Simulation summary

Compound	Symmetry	Case	Method	Remark	Result	expt.
orthorhombic Ni3 Se4 Tl2	Fmmm	+3.6% shear strain between [010] and [100]	optB88-vdW	-	computed energy band gap 0.00 eV	-
triclinic C4H12Br6O4Ta2	P-1	at 1.5 GPa	HSE06+D3(BJ)	-	me* 5.17 m0	-
rhombohedral Li1 Se3 Ta1	R3c	-	DFT-HSE06	without LO-TO splitting	highest Γ-point phonon frequency 305 cm⁻¹	-
HfPdCo	I4mm	-	DFT-r2SCAN	-	elastic stiffness coefficient c12 136.3 GPa; elastic stiffness coefficient c13 118.2 GPa; elastic stiffness coefficient c33 254.1 GPa; elastic stiffness coefficient c44 63.47 GPa; largest single-site spin moment (m_max) 1.607 μ_B; Hill-averaged Poisson ratio 0.324	-
tetragonal Co2 P1	I4/mmm	-	DFT-HSE06	-	arithmetic mean of the Voigt and Reuss shear moduli 131.8 GPa; E_Hill 337.8 GPa; Hill-averaged Poisson ratio 0.282; longitudinal sound speed in the polycrystalline material 7.558 km s⁻¹; shear sound speed (polycrystalline) 4.167 km s⁻¹; θD from the mean sound velocity 624.4 K	-
trigonal Ti4 W5	P-3m1	-	EAM (force field)	without LO-TO splitting	highest Γ-point phonon frequency 298 cm⁻¹	-
cubic In1 Ni2 Sn3	Pn-3m	-	PET-OMat-S (machine-learned potential)	-	enthalpy of formation -0.19 eV per atom	-
orthorhombic In1 Pd4	Imma	-	DFT (LDA)	doubtful: it includes the strain energy of another functional's geometry	enthalpy of formation -0.29 eV per atom	-
orthorhombic F5 Sn1 V1	Immm	spins alternating (001) planes	DFT-HSE06	-	computed energy band gap 2.62 eV	-
MnFePtNi	P4mm	at 6 GPa	DFT-PBEsol	not the ground state	computed energy band gap 0.00 eV	-
rhombohedral Hf1 S3 Se3 Zr2	R3	-0.5% uniaxial strain along [11-20]	r2SCAN+D3(BJ)	-	atomic volume 23.9 Å^3/atom	-
ZnNbVO6	Cm	-2% uniaxial strain along [100]	DFT-r2SCAN	doubtful	me* 2.51 m0	-
monoclinic Hf4 S5 Se2 Te1	Cm	-	DD-r2SCANH	-	computed energy band gap 1.23 eV	-
cubic F6 Mn1 Ti1	Fm-3m	-1.5% biaxial strain in the (111) plane	optB88-vdW	-	largest single-site spin moment (m_max) 4.535 μ_B	-
orthorhombic Ni1 Si3 Zr1	Cmmm	-	MS0	doubtful: it includes the strain energy of another functional's geometry	enthalpy of formation -0.49 eV per atom	-
hexagonal In3 Pd2 Pt1 Zr3	P-62m	-	r2SCAN+rVV10	-	enthalpy of formation -0.75 eV per atom	-
cubic C2 Co6 Ga1 Mg1	Fm-3m	-	PET-OMat-S (machine-learned potential)	-	B0 206 GPa	-
rhombohedral Hf1 Nb3 O8	R-3m	-2% biaxial strain in the (0001) plane	DFT-r2SCAN	-	atomic volume 10.3 Å^3/atom	-
Nb10Pb7	P-31m	-	DFT-PBEsol	-	B0 116 GPa	-
tetragonal Cd1 F6 Hf1	P4/mmm	-	SevenNet-0+D3(BJ) (machine-learned potential)	-	lowest optical phonon frequency at Γ (imaginary shown as negative) -94.11 cm⁻¹	-
tetragonal Ag3 Au1 In8	I4/m	-	DFT-HSE06	-	computed energy band gap 0.00 eV	-
rhombohedral Cd4 S2 Se1 Te1	R3m	-	DFT-PBEsol	-	mean density of states in a window of roughly ±0.2 eV centred on EF 0.174 states/eV per atom	-
rhombohedral Ag4 Sc4 Se1 Te7	R3m	-	DFT-PBEsol	-	enthalpy of formation -0.72 eV per atom	-
monoclinic Bi2 S3 Sb2 Te3	P2/m	-	BEEF-vdW	-	atomic volume 32.4 Å^3/atom	-
C15 ZrFe2	Fd-3m	-1% biaxial strain in the (001) plane	EAM (force field)	-	atomic volume 13.5 Å^3/atom	unstrained ZrFe2 (Fd-3m): volume 14.83 Å³/atom (diffraction)
tetragonal Al1 Mn2 W1	P4/mmm	on the lattice of WMn2In	DFT (LDA)	-	mean density of states in a window of roughly ±0.2 eV centred on EF 1.049 states/eV per atom; average vF 1.909 10⁵ m/s; near-EF spin polarization -56.49 %; largest single-site spin moment (m_max) 0.430 μ_B; MAE per atom (> 0 for easy axis) -0.115 meV atom⁻¹; E_MCA/V (easy axis positive) -1.353 MJ/m³	-
monoclinic Mg1 O3 Sn2	C2/m	-	HSE06+D3	-	atomic volume 16.8 Å^3/atom	-
monoclinic Ge3 Ir2 Ni2 Si1	Pm	+1.5% biaxial strain in the (010) plane	PET-MAD-S 1.6 (machine-learned potential)	-	strain energy 4.588 meV atom⁻¹; mean biaxial stress (tension positive) 3.472 GPa	-
orthorhombic Br4 C1 N2 S3	Pna21	at 1 GPa	r2SCAN+D3(BJ)	-	lowest optical phonon frequency at Γ (imaginary shown as negative) 34.15 cm⁻¹	-
Nb3W4Mo	I4/mmm	I4/mmm order with 42% unlike pairs	SCAN+rVV10	doubtful: it includes the strain energy of another functional's geometry	energy relative to the ordered P4/mmm structure -2.430 meV atom⁻¹	-
stibnite Sb2S3	-	-	r2SCAN+D3(BJ)	-	harmonic average of the effective mass of holes over crystal directions 0.652 m0	-
rhombohedral As1 B2 Ga2 N3	R3m	-	PET-OMAD-S (machine-learned potential)	without LO-TO splitting	highest Γ-point phonon frequency 1096 cm⁻¹	-